{"compound": "Pb2SnSeTe2", "space_group": "P-3m1", "system": "(10-10) surface, 15.7 Å film", "method": "optB88-vdW", "electron affinity [eV]": 4.17}
{"compound": "ordered Al0.625Ga0.375Te0.5Se0.5", "system": "sheet", "method": "DFT (PBEsol)", "remark": "doubtful", "electron affinity [eV]": 3.93}
{"compound": "ilmenite-type MgSnO3 (11-20) surface", "space_group": "#148", "system": "slab thickness = 8.0 Å", "method": "HSE06 hybrid DFT", "electron affinity [eV]": 5.04}
{"compound": "SnGe2", "space_group": "Imm2", "system": "(010) surface, 6.4 Å film, hydrogen-capped", "method": "PBE+D3", "electron affinity [eV]": 3.62}
{"compound": "brookite TiO2", "space_group": "Pbca", "system": "(010) surface, 9.2 Å film", "method": "DFT (PBEsol)", "electron affinity [eV]": 5.35, "experimental value": "TiO2 (rutile, P42/mnm): electron affinity = 4 eV (single crystal, derived from Au barrier height, assuming effective mass 9 m0, Au Schottky barrier)"}
{"compound": "ordered Cd0.5Zn0.5Se (11-20) surface", "space_group": "#156", "system": "slab thickness = 4.1 Å", "method": "HSE06@PBE", "electron affinity [eV]": 3.31}
{"compound": "ilmenite-type ZnGeO3 (11-20) surface", "system": "slab thickness = 10.0 Å", "method": "HSE06@PBE", "remark": "doubtful: the cells may differ in a second way, such as a distortion that only some of them made, so their differences needn't come from the stated change", "electron affinity [eV]": 5.11}
{"compound": "ZnTe (10-10) surface", "space_group": "#181", "system": "slab thickness = 9.9 Å", "method": "HSE06@PBE", "electron affinity [eV]": 3.62, "experimental value": "ZnTe (F-43m): electron affinity = 3.5 eV (approximate value)"}
{"compound": "α-GeSe", "space_group": "#62", "system": "sheet, 1 ML", "method": "HSE06@PBE", "electron affinity [eV]": 3.14, "experimental value": "GeSe (Pnma): electron affinity = 4.27 eV (ionisation energy less the band gap)"}
{"compound": "sphalerite (ZnS)", "system": "(110) slab, slab thickness = 5.7 Å", "method": "DFT (PBE)", "electron affinity [eV]": 3.56, "experimental value": "electron affinity = 3.8 eV ((110) face, photoemission ionisation energy minus band gap)"}
{"compound": "Zn2SSe", "space_group": "P63mc", "system": "(10-10) surface, 6.7 Å film", "method": "PBE0@PBE", "electron affinity [eV]": 3.07}
{"compound": "InTe", "space_group": "P63/mmc", "system": "sheet, 2 layers", "method": "HSE06 hybrid DFT", "electron affinity [eV]": 3.85}